C15 HfV2 (Fd-3m) by PET-OMat-S (machine-learned potential) → V/N 16.3 Å^3/atom [measured: volume 16.97 Å³/atom (diffraction)]
MgHgSe2 (P3m1) by DFT-PBEsol → V/N 27.4 Å^3/atom
NaCl-type lutetium monotelluride by revTPSS → V/N 26.8 Å^3/atom [measured: volume 26.48 Å³/atom (diffraction)]
ZrTi2GeO8 (P2), uniaxially strained by +3% along [010] by DFT-PBE → V/N 12.3 Å^3/atom
Ta2W (Fmmm), uniaxially strained by +0.75% along [100] by DFT-PBEsol → V/N 16.9 Å^3/atom
MnHgSe2 (Cm), uniaxially strained by +2% along [001] by SevenNet-0+D3(BJ) (machine-learned potential) → V/N 27.2 Å^3/atom
aluminum hydride (AlH3) (R-3c), uniaxially strained by +2% along [0001] by DFT-PBE → V/N 8.6 Å^3/atom [measured: unstrained AlH3 (Pnnm): volume 9.52 Å³/atom (293 K, diffraction)]
GaAlN2 (P3m1) by DFT-PBE → V/N 11.3 Å^3/atom